* La3LuBiSb3 in Amm2, +1.5% biaxial strain in the (001) plane, other dimensions held: HSE near-Fermi-level density of states (DOS, window half-width ≈ 0.2 eV) 0.067 states/eV per atom
* α-AlH3, external pressure of 10 GPa: MACE-MPA-0 (machine-learned potential) volume per atom 7.4 Å^3/atom; vs expt.: AlH3 (Pnnm) at ambient pressure: volume = 9.52 Å³/atom (293 K, diffraction)
* N3TiVZr in P-3m1, #164, 33% unlike-species pairs, P-3m1 ordering: rSCAN (remark: doubtful: it includes the strain energy of another functional's geometry) E_form -1.66 eV/atom
* Cd3SeTe2 in C222, #21: HSE (remark: doubtful) calculated E_gap 0.84 eV
* La4Mg3Sn in R-3m, #166: HSE (remark: doubtful: it includes the strain energy of another functional's geometry) E_form -0.38 eV/atom
* AlMn in P4/mmm, #123, +2.4% isotropic strain within the (001) plane: GGA-PBEsol (remark: not the ground state) calculated E_gap 0.00 eV
* As2O6Ra in P-31m, #162, +2.4% strain applied along the [1-100] axis: HSE mean transverse strain ε_trans -0.692 %
* Ba4Co in Fdd2, #43: GGA-PBEsol E_form 0.16 eV/atom